Ir
functional: LDA
mean atomic volume: 13.8 Å³ per atom
expt.: volume = 14.15 Å³/atom (diffraction)

tetragonal SrTiO$_3$ (space group I4/mcm)
functional: LDA
mean atomic volume: 11.5 Å³ per atom
expt.: volume = 11.84 Å³/atom (diffraction)

Ga3Te2Se (space group C2/m), sheet, 2 layers
functional: PET-OMAD-S+D3(BJ) (machine-learned potential)
energy of cleavage: 0.49 J/m²

GeSi$_4$ (001) surface (space group C2/m), 8.3 Å slab, dangling bonds saturated with H
functional: LDA
calculated electronic band gap: 1.41 eV
expt.: Si0.8Ge0.2 (alloy, amorphous): optical gap = 1.62 eV (film, hydrogenated (a-Si1-xGex:H), glow discharge)

FeNiB$_2$ (010) surface (space group Pmn2$_1$), film 15.3 angstroms in thickness
functional: PBEsol
remark: doubtful
surface energy: 2.82 J/m²

TaNb$_2$P$_3$ (space group Cc)
functional: PBEsol
incompressibility: 209 GPa

NiCoSi4 (space group R-3m), (11-20) surface, 3.8 Å film
functional: PBE
surface energy: 1.45 J/m²

Cd$_2$ZnTe$_3$ (11$\bar{2}$0) surface (space group P3m1), film 6.9 angstroms in thickness
functional: PBE
VBM depth below vacuum: 5.29 eV

MnP-type NiSi (001) surface (space group Pnma), film 8.5 angstroms in thickness
functional: r2SCAN+rVV10
work function Φ: 4.66 eV
expt.: NiSi (Pnma): work function = 4.82 eV

NiSi$_2$ (111) surface (space group Fm$\bar{3}$m), film 9.4 angstroms in thickness
functional: PBE
electronic DOS in a window of about ±0.2 eV centered on the Fermi energy: 0.316 states/eV per atom

Ta$_3$NbS$_7$Se (space group P3m1), neutral $\mathrm{V_{S}}$ defect (site 7 of 7), supercell size: 36 atoms
functional: PBE+D3(BJ)
average outward breathing displacement of the defect's nearest neighbours: 0.213 Å
maximum displacement of a host atom from its unrelaxed position: 0.493 Å

Cu$_3$Ir (space group Pm$\bar{3}$m)
functional: r²SCAN
remark: doubtful: it includes the strain energy of another functional's geometry
enthalpy of formation: 0.12 eV atom⁻¹

AlB3N4 (space group Pm), Hg substituting for Al, 1 in 4
functional: mBJ
calculated width of the largest electronic gap close to E$_F$: 1.669 eV
calculated HOMO-LUMO energy gap ΔE$_{HL}$: 1.124 eV

beta-GaSe (space group P6$_3$/mmc), nanosheet, 2 layers thick
functional: PBE+D3(BJ)
VBM depth below vacuum: 5.47 eV
expt.: GaSe (phase not stated): ionisation energy = 5.4 eV

WSTe (space group R3m), sheet, 1 layer
functional: BLYP
remark: doubtful
conduction band minimum below the vacuum level: 4.18 eV

Ti$_4$Co$_4$Sb$_3$As (space group P$\bar{4}$3m)
functional: PBE
Voigt–Reuss–Hill shear modulus: 78.14 GPa
Young's modulus E in the Hill approximation: 198.7 GPa
maximum zone-centre vibrational frequency of the computational cell: 287.1 cm^-1
TiCoSb–TiCoAs mixing energy (F$\bar{4}$3m endmembers as reference): 22.05 meV atom⁻¹
polycrystalline Poisson's ratio ν (Hill average): 0.272
aggregate compressional wave velocity V$_P$: 5.846 km/s